Computed values

CuMoRh (Imm2) was studied in PET-OMat-S (machine-learned potential) (remark: without LO-TO splitting), where its highest Γ-point phonon frequency equals 237 cm⁻¹.
Within HSE06, Ta4W (R-3m) (-4.5% uniaxial strain along [11-20]) is found to have a lowest ω_opt(Γ) (< 0 if imaginary) of 127.1 cm⁻¹.
CuGaIrPd (F4̄3m) (+1% biaxial strain in the (001) plane) was studied in SOGGA, where its mean atomic volume equals 13 A^3/atom.
Within PET-OMAD-S+D3(BJ) (machine-learned potential), BeCdS₄Zn₂ (P4̄2m) is found to have a lowest ω_opt(Γ) (< 0 if imaginary) of 71.18 cm⁻¹.
Within PBEsol, germanium disulfide (P3₁21) is found to have a lowest ω_opt(Γ) (< 0 if imaginary) of 49.94 cm⁻¹.
Within PBEsol+DMFT, L12 GeNi₃ (-4.5% biaxial strain in the (111) plane) is found to have a largest long-lived d-shell local moment in the paramagnetic state of 0.073 μB, a largest instantaneous d-shell magnetic moment of 0.992 μB and a mass enhancement m*/m of 1.478.
Within MACE-MPA-0 (machine-learned potential), ClO₂SbSr (Cmcm) is found to have a K0 of 46 GPa.
Within HSE12s, Ba2CaScSb2 (P-4m2) (remark: doubtful: the average over energy may be far from the value at the Fermi level itself, and can even change the other way) is found to have a density of electronic states g(E) within roughly 0.4 eV on either side of the Fermi level of 0.992 states/eV per atom.
Within HSE06+D3(BJ), Nb₂S (P4/nmm) (+2% uniaxial strain along [110]) is found to have a density of electronic states g(E) within roughly 0.2 eV on either side of the Fermi level of 0.473 states/eV per atom, an elastic strain energy of 7.103 meV/atom and a uniaxial tensile stress (negative in compression) of 6.884 GPa.
Al₂CrCu₂W (P4mm) was studied in AM05, where its density of electronic states g(E) within roughly 0.4 eV on either side of the Fermi level equals 0.453 states/eV per atom and its formation energy referenced to the P4/nmm phases of CrCuAl and WCuAl equals 0.886 meV/atom.
Within HSE06, chalcopyrite AgAlS2 (I-42d) (-1.2% biaxial strain in the (001) plane) is found to have a computed lowest direct bandgap of 3.193 eV, an elastic strain energy of 1.275 meV/atom and an average in-plane normal stress (+ tensile, − compressive) of -0.799 GPa. In the lab, unstrained AgAlS2 (I-42d) shows a band gap of 3.13 eV (single crystal, room-temperature gap).
Cu₂GaGeLa (I4mm) (on the lattice of LaRh2GaGe) was studied in PBEsol, where its density of electronic states g(E) within roughly 0.2 eV on either side of the Fermi level equals 0.379 states/eV per atom, its Drude ħω_p (rms average over x, y and z) equals 5.144 eV, its unscreened plasma energy in the basal plane equals 4.755 eV, its unscreened plasma frequency along c equals 5.845 eV, its product of resistivity and electron mean free path, averaged over directions equals 13.70 10⁻¹⁶ Ω m² and its bulk resistivity × MFP, basal plane equals 15.35 10⁻¹⁶ Ω m².